GeS (space group R3m), (11-20) surface, 5.6 Å film by DFT-LDA => ionization potential 4.93 eV [observed: GeS (orthorhombic (GeS-type, Pnma)): ionisation energy 5.7 eV (photoemission)]
Ag2SnSe3 (space group Imm2), (010) surface, 6.3 Å film by HSE06 hybrid DFT => ionization potential 5.68 eV
(010) PbCd₂ZnSe₄ surface (space group Cm), 10.6 Å thick layer by r2SCAN meta-GGA => ionization potential 5.31 eV
PbAt₂ (space group R-3m), 2D sheet, 3-layer by r2SCAN+rVV10 => ionization potential 5.91 eV
(110) MgCuP surface (space group F-43m), 10.2 Å thick layer by DFT (PBEsol) => ionization potential 3.71 eV
(100) YTaN₂O surface (space group Pnma), 8.5 Å thick layer by DFT (PBEsol) => ionization potential 5.25 eV
(100) K₂PtH₄ surface (space group P4₂/mnm), 11.1 Å thick layer by HSE06 hybrid DFT => ionization potential 5.47 eV
(110) SrTcO₃ surface (space group C2/m), 10.4 Å thick layer by HSE06 hybrid DFT => ionization potential 4.35 eV
InNbO₃ (space group R-3), 2D sheet, layer number N = 1 by HSE06 hybrid DFT => ionization potential 6.11 eV
(10-11) CoAs₂O₆ surface (space group P-31m), 12.1 Å thick layer by r2SCAN+rVV10 (remark: not the ground state) => ionization potential 6.85 eV
(11-20) HgGe₂S₂ surface (space group R-3m), 3.6 Å thick layer by HSE06 hybrid DFT => ionization potential 5.31 eV
Cs5CuBi2 (space group R-3m), (11-20) surface, 16.1 Å film by r2SCAN meta-GGA => ionization potential 2.11 eV